Simulation summary

rock-salt LuS (Fm-3m), (001) surface, 10.6 Å film | r2SCAN+D3(BJ)+SOC | theoretical bandgap 0.00 eV
Cu (Fm-3m), (111) surface, 16.5 Å film | PBE+D3 | electron work function 4.83 eV [experiment: work function 4.94 eV (single crystal, (111) face, clean surface)]
CSi5 (C2/m) | PBE | mass density 2.448 g/cm³ | mean distance to the closest neighbouring atom 2.116 angstrom | a-axis length 15.70 angstrom | b 3.722 angstrom | unit-cell edge length c 7.298 angstrom | conventional unit cell angle β 104.0 deg
CaMgCl4 (C2/m), Se-on-Cl substitution (next to 1 Ca and 2 Mg), on 1 of 24 sublattice sites | PBE+D3(BJ) | total magnetic moment per cell 1 Bohr magnetons | maximum site-projected spin moment 0.501 Bohr magnetons
Al2Cu (C2/m), (100) surface, t_film = 13.4 Å | PBEsol+D3 | near-Fermi-level density of states (DOS, window half-width ≈ 0.2 eV) 0.361 states/eV per atom
CdHgSSe (P3m1), (11-20) surface, t_film = 6.5 Å | r2SCAN+SOC (remark: doubtful: it includes the strain energy of another functional's geometry) | surface energy per unit area 0.29 J m-2
Pd6Ge2Si (P-62m), (10-10) surface, t_film = 5.8 Å | MACE-MPA-0 (machine-learned potential) | surface energy per unit area 1.25 J m-2
ZrSSe (P3m1), atomically thin sheet, number of layers: 5 | PBE+D3(BJ) | E_vac − E_CBM 5.28 eV
HfTiGe2 (Amm2), (010) surface, t_film = 3.8 Å | LDA | mean distance to the closest neighbouring atom 2.645 angstrom | distance between the top and bottom atomic planes of the slab 2.186 angstrom | minimum atomic pair distance r_min 2.601 angstrom
Sr3Si6N2O12 (P-3) | MACE-MPA-0+D3(BJ) (machine-learned potential) | elastic tensor component C44 36.83 GPa | maximum zone-centre phonon frequency ω_max of the modelled cell 1034 cm^-1 | Poisson's ratio (Hill) 0.269 | speed of sound (longitudinal, polycrystalline) 5.889 km s⁻¹ | polycrystalline transverse sound velocity 3.312 km s⁻¹ | θD from the mean sound velocity 468.4 K
cotunnite (PbCl2) (Pnma), (100) surface, 11.3 Å film | HSE06@PBE | E_vac − E_CBM 2.64 eV
WMoS4 (Cm), sheet, 1 layer | HSE06@PBE | theoretical bandgap 2.37 eV [experiment: WMoS4 (alloy, P63/mmc): optical gap 1.87 eV (1 layer, reflectance contrast at room temperature)]
HfSnSSe3 (P3m1), neutral Hf-site vacancy, supercell size: 24 atoms | revTPSS (remark: doubtful: the moment doesn't fit the electron count, so bands are partly filled on this k-mesh) | total magnetic moment per cell 0.556 Bohr magnetons | maximum site-projected spin moment 0.087 Bohr magnetons
rock-salt TiN (Fm-3m), (001) surface, 10.6 Å film | LDA | surface energy per unit area 1.76 J m-2
HfZr2TiO8 (Cmmm), N-on-O substitution (next to 1 Hf and 2 Zr), on 1 of 16 sublattice sites | r2SCANh | theoretical electronic gap between occupied and empty levels 2.172 eV | total magnetic moment per cell 1 Bohr magnetons | maximum site-projected spin moment 0.543 Bohr magnetons
TiTaNbAl9 (Cm) | PBE (remark: doubtful: it includes the strain energy of another functional's geometry) | formation energy per atom -0.38 eV atom⁻¹
In2Al3GaAs6 (C2) | PET-MAD-S 1.6 (machine-learned potential) | maximum zone-centre phonon frequency ω_max of the modelled cell 366.3 cm^-1 | enthalpy of mixing ΔH_mix from the I-4m2 end members InGa2As3 and InAl2As3 0.834 meV atom⁻¹
ScInN2 (C2/m), neutral Sc-site vacancy (site 2 of 2), supercell size: 24 atoms | PBE | mean outward NN displacement Δr around the defect 0.171 angstrom | maximum change in position of a host atom 0.185 angstrom
Janus SnSSe (P3m1) | PBE+D3 (remark: doubtful: it includes the strain energy of another functional's geometry) | formation energy per atom -0.44 eV atom⁻¹
Cd2ZnCl6 (C2/m) | PET-OMat-S+D3(BJ) (machine-learned potential) | lowest Γ-point phonon frequency excluding acoustic modes (imaginary reported as negative) 38.76 cm^-1
Ga3AlSb2As2 (Pm) | PET-OMat-S (machine-learned potential) | formation energy per atom -0.25 eV atom⁻¹
Ba2PtLiAs2 (Amm2) | PBEsol | a-axis length 9.173 angstrom | b 4.385 angstrom | unit-cell edge length c 7.584 angstrom | mass density 6.821 g/cm³ | mean distance to the closest neighbouring atom 2.820 angstrom | average distance between Li and its 3 nearest neighbours 2.530 angstrom
TaMnIrAl (F-43m) | LDA | lowest Γ-point phonon frequency excluding acoustic modes (imaginary reported as negative) 172.5 cm^-1
AgCuAl2 (P2/m) | PBEsol+D3(BJ) | near-Fermi-level density of states (DOS, window half-width ≈ 0.4 eV) 0.349 states/eV per atom